Calculated properties

| formula | space group | system | method | remark | result | experiment |
|---|---|---|---|---|---|---|
| ZrTeSe2S2 | No. 2 | - | rev-vdW-DF2 | doubtful: it includes the strain energy of another functional's geometry | formation energy -0.76 eV per atom | - |
| 1T-silicon ditelluride | - | - | r2SCAN+D3(BJ) | - | volume 27.8 Å³ per atom | - |
| TaAuAl | P63/mmc | - | hybrid DFT (HSE06) | - | bulk modulus 183 GPa | - |
| NOClF4 | No. 108 | P = 1.5 GPa | PET-OMAD-S+D3(BJ) (machine-learned potential) | without LO-TO splitting | highest zone-center phonon 2223 cm⁻¹ | - |
| TiS (titanium monosulfide) | No. 187 | shear strain of +2.25% between the [1-100] and [0001] directions | DFT (LDA) | - | theoretical band gap 0.00 eV | - |
| CaPtGeSi2 | No. 107 | - | PET-OMat-S (machine-learned potential) | without LO-TO splitting | highest zone-center phonon 338 cm⁻¹ | - |
| SrAgBi | No. 194 | - | DFT (LDA) | - | lowest optical phonon at the zone centre (negative if imaginary) -36.53 cm⁻¹ | - |
| Ni7Al | I4/mmm | - | BLYP | - | density of states within about 0.2 eV of the Fermi level 1.250 states/eV per atom; spin polarisation near the Fermi level -67.29 %; largest spin moment on one atom 0.447 μB | - |
| Pb2Sb2O7 (lead antimonate) | No. 74 | - | GW (G0W0@r2SCAN) | - | theoretical band gap 3.24 eV | - |
| H2Mg2O3 | No. 164 | - | r2SCAN+D3(BJ) | - | density 2.815 g/cm³; mean distance to the nearest neighbour 1.436 Å; lattice constant a 3.044 Å; lattice constant c 7.251 Å; mean distance from the Mg site to its 6 nearest neighbours 2.090 Å | - |
| MoNi3Zn2 | P4/mmm | - | DFT (LDA) | - | theoretical band gap 0.00 eV | - |
| stannite-type Ag2ZnGeS4 | - | - | PET-OMAD-S (machine-learned potential) | - | formation energy -0.37 eV per atom | Ag2ZnGeS4 (phase not stated): formation enthalpy -449.2 kJ/mol, or -0.582 eV/atom (298 K) |
| InWN3 | No. 161 | same cell size and shape as YWN3 | DFT-PBEsol | - | static dielectric constant 52.3 | - |
| rock-salt hafnium nitride | - | - | DFT-PBEsol | - | density of states within about 0.2 eV of the Fermi level 0.300 states/eV per atom; mean Fermi velocity 11.03 10⁵ m/s; Drude plasma energy (mean over directions) 9.313 eV; resistivity times mean free path, ρλ (mean over directions) 6.478 10⁻¹⁶ Ω m² | HfN (Fm-3m): plasma energy 8.09 eV (film, 295 K, Drude-Lorentz fit to published optical spectra) |
| tetradymite-type Bi2Te2Se | - | shear strain of +3.6% between the [11-20] and [1-100] directions | GFN1-xTB (tight binding) | without LO-TO splitting | highest zone-center phonon 180 cm⁻¹ | unstrained Bi2Te2Se (ordered tetradymite, quintuple layers Te-Bi-Se-Bi-Te, R-3m): highest zone-centre phonon 154.6 cm⁻¹ (single crystal, 10 K, Raman scattering) |
| HfPb2 | No. 63 | - | MACE-MPA-0 (machine-learned potential) | - | formation energy 0.14 eV per atom | - |
| β′-molybdenum trioxide | - | (001) in-plane biaxial strain of +1% | CHGNet 0.3.0 (machine-learned potential) | - | volume 14.8 Å³ per atom | unstrained MoO3 (P21/c): volume 13.18 Å³/atom (diffraction) |
| Zr4In2BN | No. 164 | - | DFT (r2SCAN) | - | volume 18.6 Å³ per atom | - |
| ScO2 (scandium dioxide) | No. 2 | uniaxial [001] strain of +2% | DFT (r2SCAN) | - | lowest optical phonon at the zone centre (negative if imaginary) 81.36 cm⁻¹ | - |
| rhombohedral barium titanate | - | P = 4 GPa | DFT-PBEsol | - | theoretical smallest direct gap 2.240 eV | BaTiO3 (tetragonal, P4mm) at ambient pressure: smallest direct gap 3.13 eV (single crystal, 298 K, from k^2 extrapolation, optical absorption edge) |
| RhPt3 | No. 47 | - | r2SCAN-L | - | density of states within about 0.2 eV of the Fermi level 1.954 states/eV per atom | - |
| Sn2NiF6 | P-3 | - | BEEF-vdW | - | magnetic moment 0.22 μB per atom | - |
| AgCuCdSnSeS3 | No. 1 | - | hybrid DFT (HSE06) | - | theoretical band gap 1.12 eV | - |
| CoPd2Ni | No. 123 | - | hybrid DFT (HSE06) | doubtful: it relaxed to a cell whose proportions differ from the given one's by over 8% | volume 13.7 Å³ per atom | - |